According to PBEsol, InBP2 (space group #115) has a volume per atom of 17.5 Å³ per atom.

When SrO (Fm-3m) is measured, the band gap is 5.8 eV. At the HSE06@PBE level, rock-salt SrO shows a calculated energy gap of 5.02 eV.

At the rSCAN level, B2NP (space group P-4m2) shows an electron effective mass m* of 0.31 m0.

At the PBEsol level, CsCl-type AgLi (space group #221) (remark: doubtful) shows an average Fermi velocity of 8.723 10⁵ m/s.

As measured, HgTe (F-43m) has a Poisson's ratio of 0.344 (isotropic average of measured elastic constants), a longitudinal speed of sound of 2.76 km/s (298 K) and a Debye temperature of 147.5 K. According to PBEsol, HgTe (space group F-43m) has a ν_VRH of 0.354, a speed of sound (longitudinal, polycrystalline) of 2.787 km s⁻¹, a transverse elastic wave velocity in the polycrystal of 1.325 km s⁻¹ and a θ_D from the mean sound velocity of 136.0 K.

As measured, LaSi2 (C_c) has a band gap of 0 eV (a metal, no gap). According to PBE, the lanthanum silicide LaSi2 (space group #139) has a calculated energy gap of 0.00 eV.

In the lab, unstrained AuSn (NiAs type, P63/mmc) shows a = 4.32, c = 5.53 Å. In the lab, unstrained AuSn (δ, NiAs type, P63/mmc) shows a density of 11.74 g/cm³. At the PBEsol level, δ-AuSn (space group P63/mmc) (+2% biaxial strain in the (11-20) plane) shows an a-axis length of 4.371 angstrom, a unit-cell edge length c of 5.651 angstrom, a D_calc of 11.50 g cm⁻³, a mean nearest-neighbour (NN) spacing of 2.845 angstrom, a d_min(Au–first shell) of 2.826 angstrom and a distance from Au to its farthest first-shell neighbor of 2.871 angstrom.

According to RPBE, BAl2P3 (space group I-4m2) has a calculated minimum vertical band gap of 1.054 eV.

At the PBE0@PBE level, 2H-LiNbS2 (space group P63/mmc) shows a calculated energy gap of 1.71 eV.

At the PBE+D3(BJ) level, 4H-Ag (space group P63/mmc) (started as P63/mmc) (remark: doubtful) shows an average Fermi velocity of 13.72 10⁵ m/s.

At the RPBE level, intermetallic TiNi2Zr (space group #225) (at the lattice parameters of TiNi2Al) shows a total magnetic moment per atom of 0.00 μB/atom.

At the PET-OMat-S (machine-learned potential) level, intermetallic TaRuRhTi (space group #99) shows a formation energy from the elements of -0.56 eV per atom.

At the PBEsol level, hcp La (space group P63/mmc) (at 8 GPa) shows a ρ × λ parallel to the c axis of 5.281 10⁻¹⁶ Ω m².

At the PBEsol level, Cs2TiCl6 (space group Fm-3m) (+1.6% biaxial strain in the (001) plane) (remark: without LO-TO splitting) shows an ω_max(Γ) of 331 cm^-1.

At the r2SCAN level, CaC2-type SrC2 (under uniaxial strain of +2% in the [110] direction) shows a calculated energy gap of 2.06 eV.

Experiment gives K (bcc, Im-3m) a shear modulus of 1.3 GPa, a Young's modulus of 3.6 GPa and a Poisson's ratio of 0.35 (polycrystal, derived from measured elastic moduli). At the PET-OMAD-S (machine-learned potential) level, fcc K shows a Hill shear modulus of 1.10 GPa, a VRH-averaged elastic modulus E of 2.95 GPa, a C11 of 3.61 GPa, a C12 of 2.99 GPa, a C44 of 2.38 GPa and a ν_VRH of 0.346.

At the r2SCAN level, intermetallic RbW3 (space group #225) (remark: doubtful: it includes the strain energy of another functional's geometry) shows an alloy formation energy referenced to the Im-3m phases of rubidium and tungsten of 2149 meV atom⁻¹.

According to LDA, the potassium yttrium oxide KYO2 (space group #166) (at the lattice parameters of KLaO2) has a Hill shear modulus of 39.67 GPa, a VRH-averaged elastic modulus E of 92.25 GPa, a C11 of 130.6 GPa, a C12 of 20.85 GPa and a C13 of 8.54 GPa.

According to r2SCAN, LaRh2Ge2 (space group I4/mmm) has a density of electronic states g(E) within roughly 0.2 eV on either side of the Fermi level of 0.502 states/eV per atom.

Experimentally, unstrained La2O3 (Ia-3) has a volume of 18.62 Å³/atom (diffraction). According to LAK, hexagonal La2O3 (space group #164) (under uniaxial strain of -2.4% in the [0001] direction) has a volume per atom of 16.8 Å³ per atom.

In the lab, ZrAl2 (C14 Laves, MgZn2 type (hP12), P63/mmc) shows a formation enthalpy of -168.9 kJ/mol (298 K, solution calorimetry in liquid Al). According to PET-OMat-S (machine-learned potential), intermetallic ZrAl2 (space group #191) has a formation energy from the elements of -0.44 eV per atom.

At the r2SCAN level, intermetallic RhPtNiAl3 (space group #99) shows a density of electronic states g(E) within roughly 0.2 eV on either side of the Fermi level of 0.346 states/eV per atom, a Hill shear modulus of 70.23 GPa, a VRH-averaged elastic modulus E of 188.3 GPa, a C11 of 255.1 GPa, a C12 of 157.7 GPa and a C13 of 179.3 GPa.

Measurements on ZnSe (F-43m) find an electron mass of 0.16 m_e (298 K, density-of-states). At the GLLB-SC level, 2H-ZnSe shows an electron effective mass m* of 0.13 m0.

At the PET-OMat-S (machine-learned potential) level, intermetallic TiIrCoAl (space group #99) (remark: without LO-TO splitting) shows an ω_max(Γ) of 385 cm^-1.

According to r2SCAN, ZnCO3 (space group #167) (at the lattice parameters of CdCO3) has a directionally averaged hole effective mass (harmonic mean) of 2.185 m0.

Experimentally, LiF (Fm-3m) has a volume of 8.17 Å³/atom (diffraction). At the PBEsol level, rock-salt LiF shows a volume per atom of 8.1 Å³ per atom.

At the r2SCAN level, LaAl4 (space group I4/mmm) shows a calculated energy gap of 0.00 eV.

According to PBEsol, CdSnAs2 (space group I-42d) (on the lattice of CdGeAs2) has a mean nearest-neighbour (NN) spacing of 2.535 angstrom and a mean distance between the tin site and the 4 closest atoms of 2.536 angstrom.

At the LDA level, ZnHgSSe (space group #156) shows a volume per atom of 22.9 Å³ per atom.

Experimentally, AlSb (F-43m) has a highest zone-centre phonon of 319 cm⁻¹ (infrared reststrahlen reflectivity). According to PBEsol, AlSb (space group F-43m) (remark: without LO-TO splitting) has an ω_max(Γ) of 311 cm^-1.

In experiments on Ba (Im-3m), the volume is 63.44 Å³/atom (300 K, diffraction). According to PBE, Ba (space group Fm-3m) has a volume per atom of 63.8 Å³ per atom.

At the PBEsol on HSE06 bands+SOC level, the gallium indium nitride GaInN2 (space group #160) shows an isotropic average of the electron mobility at T = 300 K of 2587 cm²/Vs, a basal-plane electron mobility at 300 K of 2494 cm²/Vs, an electron mobility parallel to c at 300 K of 2772 cm²/Vs, a Tr(μ_h)/3 at T = 300 K of 85.38 cm²/Vs, a hole mobility within the (001) plane at 300 K of 110.9 cm²/Vs and a μ_h,c (300 K) of 34.25 cm²/Vs.